First-principles data

Crystal  Space group  Functional  Remark  Formation energy [eV/atom]  experiment
Pt4Cu  I4/mmm  BEEF-vdW  -  -0.1  -
Cs2AcLaSe4  P2/m  rev-vdW-DF2  -  -1.8  -
HfTaTi2N4  Cmmm  rSCAN  doubtful: it includes the strain energy of another functional's geometry  -1.8  -
ScAuS2  P3m1  r²SCAN  -  -1.3  -
WMoPt2  Pmmm  GGA-PBEsol  -  -0.3  -
PbZn3S2Se2  Cmm2  GGA-PBEsol  -  -0.6  -
Y2Pt3PdSi2  P3m1  TM  doubtful: it includes the strain energy of another functional's geometry  -1.0  -
Ag2AuZn3  R-3m  HSE  doubtful: it includes the strain energy of another functional's geometry  -0.1  -
SrLaZn3In  P3m1  GGA-PBEsol  -  -0.3  -
CdSiBr6  R-3  BEEF-vdW  -  -0.7  -
CsKCaBrI3  Imm2  GGA-PBEsol  -  -1.8  -
CaAg  Cmcm  AM05  -  -0.3  formation enthalpy = -56 kJ/mol (alpha-TlI type, solution calorimetry)
CaSnSe2  R-3m  GGA-PBEsol  -  -1.2  -
SbGaF6  R-3  optB88-vdW  doubtful: it includes the strain energy of another functional's geometry  -2.6  -
Pt3Cu  I4/mmm  PET-OMat-S (machine-learned potential)  -  -0.1  -
SnGeS2  Cm  DFT-LDA  doubtful: it includes the strain energy of another functional's geometry  -0.4  -